{"compound": "LN-type ZnSnO₃", "method": "r²SCAN+D3(BJ)-ATM", "atomic volume [Å^3/atom]": 11.2}
{"compound": "PuCl3", "space_group": "P63/m", "system": "+4.5% biaxial strain in the (0001) plane, other dimensions held", "method": "PBEsol+SOC", "net magnetic moment μ [μ_B/atom]": 1.17}
{"compound": "PdPbF₆", "space_group": "R3̄, no. 148", "method": "RPA@r²SCAN", "ΔE_f [eV atom⁻¹]": -1.73}
{"compound": "MgWN₂", "space_group": "P6₃mc, no. 186", "method": "r²SCAN+SOC", "electron effective mass m* [m0]": 0.51}
{"compound": "CrB-type NbB", "system": "+0.8% isotropic strain within the (001) plane", "method": "SevenNet-0 (machine-learned potential)", "remark": "without LO-TO splitting", "maximum zone-center phonon frequency (no LO-TO splitting) [cm⁻¹]": 576}
{"compound": "Fe5SiAs", "space_group": "P4/mmm", "system": "-3% biaxial strain in the (001) plane, other dimensions held", "method": "PBEsol+SOC", "theoretical E_gap [eV]": 0.00}
{"compound": "3R-WS₂", "system": "shear strain of +1.5% between the [11̄00] and [112̄0] directions", "observed": "unstrained WS2 (3R, R3m): optical gap 2.07 eV", "method": "HSE06+D3(BJ)", "theoretical E_gap [eV]": 1.57}
{"compound": "Pd₄Ni", "space_group": "I4/mmm, no. 139", "system": "-2% axial strain in the [110] direction", "method": "GGA-PBEsol", "average transverse strain [%]": 0.826}
{"compound": "ScTaC₂", "space_group": "R3̄m, no. 166", "method": "HSE12", "theoretical E_gap [eV]": 0.00}
{"compound": "BaWAs₃", "space_group": "C2/m, no. 12", "system": "at a pressure of 4.5 GPa", "method": "r²SCAN", "remark": "doubtful: two programs disagree under PBEsol", "largest As–ligand distance in the first coordination shell [Å]": 2.544}
{"compound": "ZrNiCu₄", "space_group": "F4̄3m, no. 216", "system": "fixed ZrAuCu₄ cell", "method": "HISS", "theoretical E_gap [eV]": 0.00}
{"compound": "VWAl", "space_group": "I4mm, no. 107", "method": "LDA", "density of electronic states g(E) within roughly 0.2 eV on either side of the Fermi level [states/eV per atom]": 0.619, "average Fermi velocity [10⁵ m/s]": 3.095}
{"compound": "Al₅P₂Sb₃", "space_group": "C2, no. 5", "method": "GGA-PBEsol", "hole effective mass m_h* harmonically averaged over directions [m0]": 0.297, "shear modulus (VRH average) [GPa]": 34.57, "polycrystalline Young's modulus (Hill) [GPa]": 88.09, "maximum phonon frequency at Γ (simulation cell) [cm⁻¹]": 407.9, "ν (Hill average)": 0.274, "empirically estimated Vickers hardness [GPa]": 5.220}
{"compound": "ScAuAg", "space_group": "I4mm", "method": "GGA-PBEsol", "lowest zone-centre optic mode frequency (negative when imaginary) [cm⁻¹]": 114.8, "phonon-limited basal-plane resistivity at 300 K [μΩ·cm]": 9.396, "c-axis ρ_e-ph at 300 K [μΩ·cm]": 10.62, "dimensionless electron–phonon coupling λ_el-ph": 0.152, "electron mean free path at 300 K [nm]": 17.35}
{"compound": "LaTiNO₂", "space_group": "I2₁2₁2₁, no. 24", "method": "r²SCAN+D3(BJ)", "remark": "without LO-TO splitting", "maximum zone-center phonon frequency (no LO-TO splitting) [cm⁻¹]": 870}
{"compound": "MgAg₃", "space_group": "Pmmm, no. 47", "observed": "MgAg3 (Pm-3m): volume 17.34 Å³/atom (diffraction)", "method": "r²SCAN", "atomic volume [Å^3/atom]": 17.6}
{"compound": "HfZrO₄", "space_group": "I4̄m2, no. 119", "system": "-0.75% isotropic strain within the (001) plane", "method": "r²SCAN", "(001) out-of-plane strain [%]": 0.956}
{"compound": "CuC2NH2Br", "space_group": "P-1", "system": "+2.4% biaxial strain in the (010) plane", "observed": "unstrained CuC2NH2Br (P-1): volume 13.89 Å³/atom (120 K, diffraction)", "method": "rVV10", "atomic volume [Å^3/atom]": 13.8}
{"compound": "Rb2InBiI6", "space_group": "R-3", "system": "-3.6% biaxial strain in the (11-20) plane", "method": "GGA-PBEsol", "remark": "doubtful", "ε_∞ (isotropic average)": 7.593, "orientationally averaged refractive index in the long-wavelength limit": 2.756}
{"compound": "Mg₃CdO₄", "space_group": "Cmmm, no. 65", "method": "r²SCAN", "remark": "without LO-TO splitting", "maximum zone-center phonon frequency (no LO-TO splitting) [cm⁻¹]": 594}
{"compound": "Au2AgCuIn2", "space_group": "C2", "method": "r²SCAN", "theoretical E_gap [eV]": 0.00}
{"compound": "CrRu", "space_group": "Pm-3m", "method": "GGA-PBEsol", "density of electronic states g(E) within roughly 0.4 eV on either side of the Fermi level [states/eV per atom]": 1.446, "DOS spin polarization near E_F [%]": 58.90, "maximum phonon frequency at Γ (simulation cell) [cm⁻¹]": 258.9, "maximum spin magnetic moment on a single atom [μ_B]": 1.696}
{"compound": "InTe", "space_group": "Fm-3m", "system": "+2.4% biaxial strain in the (111) plane", "method": "LDA", "remark": "doubtful", "elastic strain energy [meV atom⁻¹]": 6.191}
{"compound": "W3Ni2", "space_group": "C2/m", "method": "HISS", "density of electronic states g(E) within roughly 0.2 eV on either side of the Fermi level [states/eV per atom]": 0.339, "shear modulus (VRH average) [GPa]": 122.9, "polycrystalline Young's modulus (Hill) [GPa]": 324.8, "ν (Hill average)": 0.321, "polycrystalline longitudinal sound velocity [km s⁻¹]": 5.320, "polycrystalline transverse sound velocity [km s⁻¹]": 2.730}
{"compound": "ZrTiFeAl3", "space_group": "R3m", "method": "LDA+SOC", "net magnetic moment μ [μ_B/atom]": 0.16}
{"compound": "TiSi3C4", "space_group": "P3m1", "system": "+1.6% uniaxial strain along [0001]", "method": "MS-B86bl", "atomic volume [Å^3/atom]": 11.3}
{"compound": "ZnP₂", "space_group": "P3̄m1, no. 164", "method": "rVV10", "lowest zone-centre optic mode frequency (negative when imaginary) [cm⁻¹]": 110.6}
{"compound": "ScNaSe₂", "space_group": "R3m, no. 160", "method": "GGA-PBEsol", "atomic volume [Å^3/atom]": 24.9}
{"compound": "TaW₂MoP₄", "space_group": "Pmm2, no. 25", "method": "SCAN", "density of electronic states g(E) within roughly 0.2 eV on either side of the Fermi level [states/eV per atom]": 0.414}
{"compound": "B₅N₃As₂", "space_group": "Imm2, no. 44", "method": "r²SCAN", "ΔE_f [eV atom⁻¹]": -0.27}
{"compound": "Cs₂La₂ZnCdTe₆", "space_group": "Amm2, no. 38", "method": "LDA", "remark": "doubtful: it includes the strain energy of another functional's geometry", "ΔE_mix vs. Cmcm CsLaCdTe₃ and Cmcm CsLaZnTe₃ [meV atom⁻¹]": 0.463}
{"compound": "Ti₃TaMoAl", "space_group": "I4/mmm, no. 139", "method": "EAM (force field)", "remark": "doubtful: it relaxed to a cell whose proportions differ from the given one's by over 8%; without LO-TO splitting", "maximum zone-center phonon frequency (no LO-TO splitting) [cm⁻¹]": 275}